Simulation summary

GW (G0W0 from PBE) run on cubic BaF2 (Fm-3m, cubic), +1.6% uniaxial strain along [111] finished: calculated direct band gap = 9.576 eV; vs measured: unstrained BaF2 (fluorite, Fm-3m): smallest direct gap 11.0 eV (single crystal, Γ15-Γ1 interband transition, above exciton peak, reflection spectra)
HSE03 run on cubic AsB finished: calculated direct band gap = 3.904 eV; vs measured: smallest direct gap 4.12 eV (zinc blende, 300 K, spectroscopic ellipsometry)
HSE06@PBE run on Bi2STe2 (Cm, monoclinic) finished: calculated direct band gap = 0.720 eV; vs measured: Bi2STe2 (R-3m): band gap 0.22 eV (polycrystal, from the Seebeck coefficient against temperature)
DFT-PBE run on HgPb3S4 (R-3m, rhombohedral) finished: calculated direct band gap = 0.665 eV